Simulation summary

HSE03 predicts that W2MoGeC4 (P3m1) has a volume of 12.4 Å³/atom.

LDA predicts that the strontium oxide SrO2 (Immm) ([100] axis strained uniaxially by -2%) has a volume of 14.4 Å³/atom. Measurements on unstrained SrO2 (I4/mmm) find a volume of 13.76 Å³/atom (diffraction).

PBEsol gives SiGe (Imm2) (at p = 0.5 GPa) a volume of 22.3 Å³/atom.

rVV10 predicts that Y2GeBrCl (C2/m) has a volume of 28.0 Å³/atom.

LDA predicts that the cesium aluminum fluoride Cs2AlF5 (P4/mmm) has a volume of 18.7 Å³/atom. When Cs2AlF5 (Pmn21) is measured, the volume is 19.29 Å³/atom (295 K, diffraction).

r2SCAN predicts that magnesite (MgCO3) ([1-100] axis strained uniaxially by -3%) has a volume of 9.1 Å³/atom. As measured, unstrained MgCO3 (R-3c) has a volume of 9.32 Å³/atom (diffraction).

optB86b-vdW predicts that Ni2Al intermetallic (Cmc21) (at p = 5 GPa) has a volume of 11.5 Å³/atom.

HSE06+D3(BJ) predicts that the indium aluminum telluride InAl3Te4 (P63mc) has a volume of 30.4 Å³/atom.

vdW-DF-cx gives CsCl-type RuAl (biaxially strained by -1% in the (110) plane) a volume of 13.3 Å³/atom. In experiments on unstrained RuAl (Pm-3m), the volume is 13.39 Å³/atom (diffraction).

r2SCAN+D3(BJ) gives In2GaAlAs3P (Cm) a volume of 24.5 Å³/atom.

PET-MAD-S 1.6 (machine-learned potential) gives CdZn3S4 (Amm2) (+0.8% biaxial strain in the (001) plane) a volume of 21.1 Å³/atom.

PET-OMAD-S (machine-learned potential) predicts that ZrPtPd2 (P4/mmm) has a volume of 15.7 Å³/atom.

r2SCAN+D3(BJ) gives B3 MgSe (biaxially strained by -1.2% in the (111) plane) a volume of 25.5 Å³/atom.

r2SCAN predicts that Sc4SbTe4 (C2/m) (-1% uniaxial strain along [001]) has a volume of 27.9 Å³/atom.

LDA gives Sb4TeSe5 (Cm) a volume of 26.7 Å³/atom.

HSE06 gives A15 Mo3Ir (at p = 2.5 GPa) a volume of 15.0 Å³/atom.

AM05 gives ZrNiGeSi (Pmn21) a volume of 14.7 Å³/atom.

r2SCAN+D3(BJ) predicts that C2ClNO (P-1) (remark: doubtful) has a volume of 17.3 Å³/atom.

mBEEF gives the lithium iron silicide LiFe2Si (Fm-3m) a volume of 10.2 Å³/atom.

SevenNet-0 (machine-learned potential) predicts that Cu3Co intermetallic (Pmmm) has a volume of 11.7 Å³/atom.

r2SCAN gives SrSiO3 (R-3) a volume of 11.6 Å³/atom. Measurements on SrSiO3 (C2/c) find a volume of 14.87 Å³/atom (293 K, diffraction).

PBEsol predicts that the indium copper gallium oxide In2CuGa3O6 (C2/m) (biaxially strained by -3% in the (001) plane) has a volume of 11.6 Å³/atom.

PET-MAD-S 1.6 (machine-learned potential) predicts that WAlO4 (C2/m) has a volume of 9.9 Å³/atom. In the lab, it shows a volume of 9.78 Å³/atom (diffraction).

HSE06 predicts that the vanadium aluminum carbide V3AlC2 (P63/mmc) has a volume of 10.6 Å³/atom.